Calculated properties

Crystal; Space group; System; experimental value; Functional; Remark; Result
In2Na2S6Si; Cc; In_Na[0] (5-fold site), vs. pure elements, 44 atoms/cell; -; PBEsol; -; E_f 2.02 eV
Ag15Au6Ni2Zn10; C2/m; pair arrangement: intermediate; -; r²SCAN; -; shortest Ni–Ni distance 3.896 Å
Sr2Zr3O8; C2/m; (110) surface, 5.6 Å film; -; HISS; doubtful: it includes the strain energy of another functional's geometry; surface energy γ 1.10 J/m^2
B4Mn2Mo; Immm; V_B[0] (3-fold site), 35-atom simulation cell; -; r2SCAN+rVV10; -; "electronic DOS in a window of about ±0.4 eV centered on the Fermi energy 0.299 states/eV per atom; near-EF spin polarization -16.28 %; total magnetization of the cell 22.68 Bohr magnetons; maximum site-projected spin moment 2.541 Bohr magnetons"
TaTe4 (tantalum tetratelluride); P4/mcc; -; band gap = 0 eV (metallic, no gap); HSE06; -; calculated Eg 0.00 eV
ZrSe; I41md; -; -; HSE03; doubtful: the gap is so narrow that the bands may be crossed or inverted; calculated Eg 0.12 eV
RbHg2F5; Immm; neutral Rb vacancy, 32-atom cell; -; r²SCAN; -; "total magnetization of the cell 1 Bohr magnetons; maximum site-projected spin moment 0.126 Bohr magnetons"
ordered In0.25Ga0.75N; I-42m; Ga_In[0], 32-atom simulation cell; In0.25Ga0.75N (alloy, wurtzite, P63mc): band gap = 2.71 eV (film, spectroscopic ellipsometry); HSE12s; -; "calculated maximum gap around the Fermi energy 2.400 eV; calculated energy gap between occupied and unoccupied states 2.400 eV"